First-principles data

crystal; symmetry; system; functional; volume [Å3/atom]; experiment
strontium titanate; #161; -; DFT-r2SCAN; 12.0; SrTiO3 (Pm-3m): volume 11.91 Å³/atom (diffraction)
Si7Ge9; P3m1; +1.6% uniaxial strain along [0001]; Tersoff (force field); 21.7; -
K2O4PTl; #44; -; DFT-PBEsol; 17.1; -
Ba2NbO7Ta; #8; -; DFT-PBEsol; 20.0; -
Pb7S2Se2Te3; #12; -; optPBE-vdW; 31.8; -
9R-BaRuO3; R-3m; -1.2% uniaxial strain along [11-20]; DFT-PBEsol; 13.3; unstrained BaRuO3 (R-3m): volume 13.78 Å³/atom (diffraction)
Ag2Au4CdZn; #139; ε_[110] = +1%, uniaxial; DFT-PBEsol; 16.8; -
AsB2In4N4P; #8; -; DFT-r2SCAN; 14.6; -
Cu2GeSiSr2; #187; -; DFT-HSE06; 23.4; -
PbGe2S2Se; Cmc21; -; PET-MAD-S 1.6 (machine-learned potential); 26.2; -
HfGeO4; P-421m; -; r2SCAN+rVV10; 10.8; HfGeO4 (I41/a): volume 10.34 Å³/atom (diffraction)
Al3As2N; #119; ε_[110] = +1.5%, uniaxial; mBEEF; 17.7; -